Calculated properties

When trigonal GeS₃SeZr [P3m1] is calculated with PBE+D3(BJ), the D(E) averaged from about 0.4 eV below to about 0.4 eV above E$_{F}$ is 0.135 states/eV per atom.

When substitutional Sb on the Mo site (Sb$_\text{Mo}$) in MoWS$_{4}$ [P$\bar{6}$m2] (1 out of 4) is calculated with PBE (remark: doubtful), the M$_{tot}$ per cell is 0.000 μ_B and the largest local magnetic moment (spin contribution) is 0.000 μ_B.

We ran HSEsol on the (11$\bar{2}$0) CdMnTe$_{2}$ surface [P$\bar{3}$m1] (film 8.5 angstroms in thickness) and found that its largest local magnetic moment (spin contribution) is 4.502 μ_B.

We ran PBE on the (100) surface of In2GaN3 [I-4m2] (5.2 Å film) and found that its average nearest-neighbor distance is 2.033 Å, its vertical distance between the film's topmost and bottommost nuclei is 3.679 Å and its minimum nearest-neighbour distance is 1.922 Å.

When SiC3 [Fmm2] is calculated with MEAM (force field) (remark: doubtful: it relaxed to a cell whose proportions differ from the given one's by over 8%), the ω$_{max}$(Γ) of the simulation cell is 1531 cm-1 and the ΔE$_{mix}$ vs. I4/mmm Si and I4/mmm C is 113.7 meV/atom.

We ran PW91 on the (1 1 0) rocksalt titanium mononitride surface (film 10.4 angstroms in thickness) and found that its D(E) averaged from about 0.2 eV below to about 0.2 eV above E$_{F}$ is 0.450 states/eV per atom.

When neutral antisite As on the In sublattice (As$_\text{In}$) (site 2 of 4) in In$_{4}$P$_{3}$As [R3m] (biaxial ε$_{∥}$ = +1% in (0001) ({111} in cubic indices), 32 atoms/cell) is calculated with vdW-DF-C09, the theoretical gap between the highest occupied and lowest unoccupied levels is 0.000 eV.

When the (11$\bar{2}$0) InGaAlN$_{3}$ surface [P3m1] (film 9.9 angstroms in thickness) is calculated with PBE0@PBE, the valence band maximum below the vacuum level is 6.50 eV.

When the (11-20) surface of PbSiC2 [P63mc] (6.8 Å film) is calculated with PBE, the surface energy per unit area is 0.17 J m⁻².

When a nanosheet of WMoS$_{3}$Te [Pmn2$_{1}$] (1 monolayer) is calculated with HSE06@PBE (remark: doubtful), the electron affinity χ is 3.98 eV.

We ran PBEsol on the (0 1 0) GaAl$_{4}$As$_{5}$ surface [Cm] (film 8.0 angstroms in thickness) and found that its valence band maximum below the vacuum level is 5.32 eV.

We ran HSE06 on substitutional Sn on the Sb site (Sn$_\text{Sb}$) (site 1 of 2) in a sheet of Bi$_{2}$Sb$_{4}$Se$_{3}$Te$_{6}$ (12.5% Sn doping) (remark: doubtful: the k-mesh, or the interpolation on it, may be too coarse) and found that its work function φ is 5.15 eV.

When a film, in (110) orientation, of Ga$_{2}$Cu (thickness ≈ 10 Å, Co substituted for the outermost Ga) is calculated with LDA, the work function φ is 4.67 eV.

We ran PBEsol on the (11$\bar{2}$0) NiTeSe surface [P3m1] (film 5.5 angstroms in thickness) and found that its work function φ is 4.94 eV.

We ran LDA on a neutral Ta vacancy defect (v$_\text{Ta}$) in TaMo$_{2}$CrN$_{4}$ [P$\bar{6}$m2] (32-atom supercell) (remark: doubtful: the average over energy may be far from the value at the Fermi level itself, and can even change the other way) and found that its D(E) averaged from about 0.4 eV below to about 0.4 eV above E$_{F}$ is 0.547 states/eV per atom.

When the (10$\bar{1}$0) 2H-aluminium phosphide surface (film 10.0 angstroms in thickness) is calculated with HSE06@PBE, the electron affinity χ is 3.60 eV.

We ran PBE on the (1 1 0) Ni$_{2}$Au$_{3}$Al$_{3}$ surface [P4mm] (film 9.2 angstroms in thickness) (remark: doubtful) and found that its D(E) averaged from about 0.2 eV below to about 0.2 eV above E$_{F}$ is 0.440 states/eV per atom.

When CsMnI3 [P63/mmc] is calculated with r2SCAN, the largest local magnetic moment (spin contribution) is 4.461 μ_B. When CsMnI3 (P63/mmc) is measured, the ordered moment is 3.7 μB (powder, for Mn, neutron diffraction).

We ran r2SCAN on the (0 1 0) In$_{2}$GaAlP$_{4}$ surface [Cm] (film 10.0 angstroms in thickness) and found that its surface energy per unit area is 0.81 J m⁻².

We ran PBE on PtAg [P$\bar{6}$m2] and found that its D(E) averaged from about 0.2 eV below to about 0.2 eV above E$_{F}$ is 0.427 states/eV per atom and its Fermi-surface average of v$_{F}$ is 8.311 10⁵ m/s.

We ran HSE06 on neutral antisite Se on the Te sublattice (Se$_\text{Te}$) in a sheet of Bi$_{2}$Se$_{2}$Te (35-atom supercell) and found that its valence band maximum below the vacuum level is 6.39 eV.

When substitutional As on the Te site (As$_\text{Te}$) in Te$_{2}$S [C2] (1 out of 16) is calculated with PBEsol, the theoretical gap between the highest occupied and lowest unoccupied levels is 0.000 eV.

When Cr3S4 [C2/m] is calculated with PBE (remark: not the ground state), the magnetization M is 1.11 μB/atom.

We ran r2SCAN on the (11-20) surface of KNaI2 [R-3m] (7.1 Å film) and found that its electron affinity χ is 1.56 eV.